Simulation summary

SnS (dopant: Na, doping density: 10^19/cm³, growth: 450 °C at anion share 1); VASP (PBEsol with hybrid band edges) (remark: in holes, at the solubility limit); common logarithm of the doping limit per cubic centimetre 20.12
Cd₂BaTeO₆ [R3]; r2SCAN+rVV10; net magnetization 0.00 μB/atom
Ir₂SrGe₂ [I4/mmm], (001)-oriented surface, alternate slab termination; r2SCAN; surface energy σ 1.02 J/m2
HfCu₂GeS₄ [Cm]; r2SCAN; volumetric mass density 5.71 g/cm3; decomposition energy (negative if stable) 77 meV atom⁻¹
YLaS₃ [Pnma]; HSE06; theoretical energy band gap 3.26 eV; vs lab value: YLaS3 (P21/m): band gap = 2.0 eV (at an unstated temperature)
YCBr [C2/m]; vdW-DF-cx; V/N 21.1 Å^3/atom
CoLaSi₂ [Cmcm], (131)-oriented surface; r2SCAN; surface energy σ 1.24 J/m2
orthorhombic BiSbSe3 [Pnma]; HSE06; theoretical energy band gap 1.35 eV
PbMgLi₂ [Fm-3m], (331)-oriented surface; r2SCAN; vacuum work function 3.51 eV
B1 ScS; r2SCAN; weighted surface energy of the Wulff shape 0.59 J/m2; percentage area of the main crystallographic form in the equilibrium habit 100 %; ECS flatness 1; elongation of the equilibrium crystal shape 1; particle sphericity from the Wulff construction 0.81; nanoparticle formation energy (size 5 nm) -2.011 eV per atom
Al₅IrZr [P4/mmm]; r2SCAN; V/N 17.0 Å^3/atom
NbOF₃ [Imm2]; r2SCAN+rVV10; ΔHf -3.22 eV per atom